r2SCAN+D3(BJ) run on SrHOI (space group C2/m), Rb substituting for Sr, 1 in 8 finished: calculated maximum gap around the Fermi energy = 4.530 eV, calculated E_gap (HOMO-LUMO) = 0.000 eV
TM run on Ca2Sb2O7 (space group Fd-3m) finished: calculated maximum gap around the Fermi energy = 0.222 eV, calculated E_gap (HOMO-LUMO) = 0.222 eV; vs measured: Ca2Sb2O7 (Imma): optical gap = 4.5 eV (from a Tauc plot, at an unstated temperature, by diffuse reflectance, on a powder)
HSE06 run on Ga4Al4AsSb7 (space group P1) finished: calculated maximum gap around the Fermi energy = 1.035 eV, calculated E_gap (HOMO-LUMO) = 1.035 eV
PBEsol run on BaLa2Te4 (space group Cmcm), neutral Te monovacancy (next to 2 Ba and 2 La), supercell of 28 atoms finished: calculated maximum gap around the Fermi energy = 0.781 eV, calculated E_gap (HOMO-LUMO) = 0.000 eV
HSE06 run on HgZn3S3Se (space group P3m1), substitutional In impurity at the Zn site (site 6 of 6), substituted fraction x = 1/18 (remark: doubtful: the k-mesh, or the interpolation on it, may be too coarse) finished: calculated maximum gap around the Fermi energy = 0.702 eV
HSE06 run on Mg5Ni3O8 (space group R-3m), neutral Mg monovacancy (site 3 of 3), supercell of 32 atoms (remark: doubtful) finished: calculated maximum gap around the Fermi energy = 1.694 eV
r2SCAN+rVV10 run on chalcopyrite-type CuPN2, substitutional As impurity at the N site, substituted fraction x = 1/20 (remark: doubtful: the cell isn't fully relaxed) finished: calculated maximum gap around the Fermi energy = 1.490 eV, calculated E_gap (HOMO-LUMO) = 1.490 eV
LMBJ run on Cs3RbAg2Bi2 (space group Pm) finished: calculated maximum gap around the Fermi energy = 1.529 eV, calculated E_gap (HOMO-LUMO) = 1.529 eV
PBEsol run on InGaAlP3 (space group P2_1) finished: calculated maximum gap around the Fermi energy = 1.381 eV, calculated E_gap (HOMO-LUMO) = 1.381 eV
r2SCAN50 run on HfSnS2Se2 (space group P-3m1) finished: calculated maximum gap around the Fermi energy = 3.134 eV, calculated E_gap (HOMO-LUMO) = 3.134 eV
PBEsol run on La2CdZnAs2O2 (space group P-4m2), neutral Zn monovacancy, supercell of 32 atoms finished: calculated maximum gap around the Fermi energy = 0.993 eV, calculated E_gap (HOMO-LUMO) = 0.000 eV
HSE06 run on Sr2MoO5 (space group C2/m), Rb substituting for Sr (6-fold site), 1 in 8 finished: calculated maximum gap around the Fermi energy = 2.151 eV, calculated E_gap (HOMO-LUMO) = 1.829 eV, net μ_spin per cell = 1 Bohr magnetons, maximum local spin moment = 0.912 Bohr magnetons
HSE06 run on monoclinic LaNbO4, substitutional vanadium impurity at the La site, substituted fraction x = 1/4 (remark: doubtful) finished: calculated maximum gap around the Fermi energy = 3.344 eV; vs measured: undoped LaNbO4 (monoclinic fergusonite, C2/c): band gap = 4.35 eV (powder, UV-vis diffuse reflectance)
r2SCAN+D3(BJ)-ATM run on In7P4As3 (space group R3m), substitutional Ga impurity at the In site (site 1 of 7), substituted fraction x = 1/21 finished: calculated maximum gap around the Fermi energy = 0.621 eV, calculated E_gap (HOMO-LUMO) = 0.621 eV
r2SCAN+SOC run on Sn2Si5Ge7 (space group I-4m2) finished: calculated maximum gap around the Fermi energy = 0.223 eV, calculated E_gap (HOMO-LUMO) = 0.223 eV
HSE06 run on InAl2As3 (space group Cc) finished: calculated maximum gap around the Fermi energy = 1.971 eV, calculated E_gap (HOMO-LUMO) = 1.971 eV
HSE06 run on Ga3PAs2 (space group Pm) finished: calculated maximum gap around the Fermi energy = 1.802 eV, calculated E_gap (HOMO-LUMO) = 1.802 eV
rev-vdW-DF2 run on BaSrGeS4 (space group P2_1/m), substitutional B impurity at the Ge site, 12.5% B doping finished: calculated maximum gap around the Fermi energy = 2.326 eV, calculated E_gap (HOMO-LUMO) = 0.000 eV
HSE06 run on In4Al2P5As (space group Cm), S substituting for P (site 3 of 5), 1 in 15 finished: calculated maximum gap around the Fermi energy = 1.744 eV, calculated E_gap (HOMO-LUMO) = 0.000 eV
DD-RSH-CAM run on InGa6AlN8 (space group P-4m2) finished: calculated maximum gap around the Fermi energy = 3.066 eV, calculated E_gap (HOMO-LUMO) = 3.066 eV
HSE06 run on Ca2MnSe3 (space group Cmcm), Cu substituting for Mn, 1 in 6 finished: calculated maximum gap around the Fermi energy = 2.007 eV, net μ_spin per cell = 24 Bohr magnetons, maximum local spin moment = 4.377 Bohr magnetons
SCAN run on Pb3SnSeTe3 (space group P4mm), Sb substituting for Te (next to 6 Pb), 1 in 12 finished: calculated maximum gap around the Fermi energy = 0.245 eV, calculated E_gap (HOMO-LUMO) = 0.000 eV
HISS run on YSc4In3N8 (space group C2/m), substitutional P impurity at the N site (next to 2 In, 2 Sc and 2 Y), substituted fraction x = 1/16 finished: calculated maximum gap around the Fermi energy = 1.737 eV, calculated E_gap (HOMO-LUMO) = 1.737 eV
HSE06 run on LiLa2CuO2S2 (space group P-4m2), Cd substituting for Cu, 1 in 4 finished: calculated maximum gap around the Fermi energy = 2.365 eV, calculated E_gap (HOMO-LUMO) = 0.000 eV